Calculated properties

| Formula | Symmetry | Case | Functional | Remark | Result | experiment |
|---|---|---|---|---|---|---|
| CN4Nb3V2 | Amm2 | biaxial ε∥ = +1.5%, (010) plane | r²SCAN | - | first-shell Nb bond distance (max.) 2.246 angstrom; lattice strain perpendicular to the (010) planes -0.912 % | - |
| tetragonal YOCl | P4/nmm | +1.5% biaxial strain in the (001) plane | GGA-PBEsol | without LO-TO splitting | ω_max(Γ) 501 cm-1 | - |
| Ge3N4 | P31c | +2% biaxial strain in the (10-10) plane | HSE06@PBE | - | theoretical VBM–CBM gap 3.43 eV | - |
| AlGaIn2Se6 | - | 2D sheet, in-plane strain: +1.5%, biaxial | HSE | - | theoretical VBM–CBM gap 1.96 eV | - |
| C2MoSi | P63mc | - | GGA-PBEsol | - | mean atomic volume 11.5 Å³ per atom | - |
| CaO6SnTi2 | Pmm2 | - | GGA-PBEsol | doubtful | c-axis lattice parameter 4.652 angstrom | - |
| As2Ga5P3 | R3m | biaxial ε∥ = +1.2%, (0001) plane | GGA-PBE | - | me* 0.06 mₑ | - |
| SeTeZn2 | R3m | - | SevenNet-l3i5 (machine-learned potential) | without LO-TO splitting | ω_max(Γ) 193 cm-1 | - |
| La4O12Ti3 | R-3 | biaxially strained by -2.25% in the (0001) plane, cell otherwise fixed | GGA-PBEsol | doubtful | reciprocal of the direction-averaged inverse hole effective mass 1.161 mₑ | - |
| tin monoxide | Cmc21 | - | PBE+D3(BJ) | - | lattice parameter a 4.585 angstrom; length of lattice vector b 5.146 angstrom; c-axis lattice parameter 11.87 angstrom; density 6.388 g/cm³; average nearest-neighbour interatomic distance 2.168 angstrom; minimum first-shell distance around Sn 2.167 angstrom | a = 5, b = 5.72, c = 11.12 Å (diffraction, on the paper's own axes); SnO (tP4, P4/nmm): density = 6.45 g/cm³ |
| H2LaNiSn | P63/mmc | +3% [0001] uniaxial strain | GGA-PBE | - | mean atomic volume 15.2 Å³ per atom | - |
| C5Si4Sn | P3m1 | - | GW (G0W0 from PBE) | - | theoretical min. direct gap 3.054 eV | - |
| Li2MnSiO4 | Fmm2 | +1% biaxial strain in the (100) plane | GGA-PBEsol | - | mean atomic volume 10.5 Å³ per atom | unstrained Li2MnSiO4 (Pmn21): volume = 10.52 Å³/atom (295 K, diffraction) |
| Bi2Te | P4/nmm | at a pressure of 2 GPa | PBE+D3(BJ) | - | volumetric strain -3.990 % | - |
| Ga2Ge2S5 | P-3m1 | - | GGA-PBE | - | density of states within about 0.2 eV of the Fermi energy 0.095 states/eV per atom | - |
| HfS3SeZr | - | 2D sheet | LDA | - | average nearest-neighbour interatomic distance 2.532 angstrom; out-of-plane distance between the outermost atoms 3.048 angstrom; lattice parameter a 3.605 angstrom; length of lattice vector b 6.246 angstrom; mean distance d_avg of the 6 nearest atoms from the Zr site 2.567 angstrom | - |
| HfNbSi6Ta | P2 | - | PBE+rVV10L | - | density of states within about 0.2 eV of the Fermi energy 0.219 states/eV per atom | - |
| SrSi2 | P-3m1 | - | GGA-PBEsol | without LO-TO splitting | ω_max(Γ) 416 cm-1 | - |
| aluminum dichloride | Pnna | - | PET-OMat-S (machine-learned potential) | - | mean atomic volume 34.7 Å³ per atom | - |
| zinc-blende indium phosphide | F-43m | +0.8% [001] uniaxial strain | PBE+D3(BJ) | - | theoretical VBM–CBM gap 0.59 eV | unstrained InP (F-43m): band gap = 1.3 eV (300 K) |
| GeSi | Ama2 | +1.6% [100] uniaxial strain | PET-MAD-S 1.6 (machine-learned potential) | - | minimum optical phonon frequency ω_min at the Γ point (imaginary modes negative) 76.62 cm-1 | - |
| BiNbO6Sn2 | P4/mmm | - | vdW-DF-C09 | - | density of states within about 0.2 eV of the Fermi energy 0.222 states/eV per atom | - |
| lutetium phosphate | I41/amd | constrained to the LuVO4 lattice | r2SCAN+rVV10 | - | theoretical VBM–CBM gap 5.97 eV | unstrained LuPO4 (I41/amd): optical gap = 8.6 eV (host exciton creation energy) |
| Ba2O6TiZr | P4/mmm | +2% strain along the [001] axis, no transverse cell relaxation | r²SCAN | - | theoretical VBM–CBM gap 2.63 eV | unstrained Ba2O6TiZr (alloy, Pm-3m): band gap = 3.3 eV (diffuse reflectance) |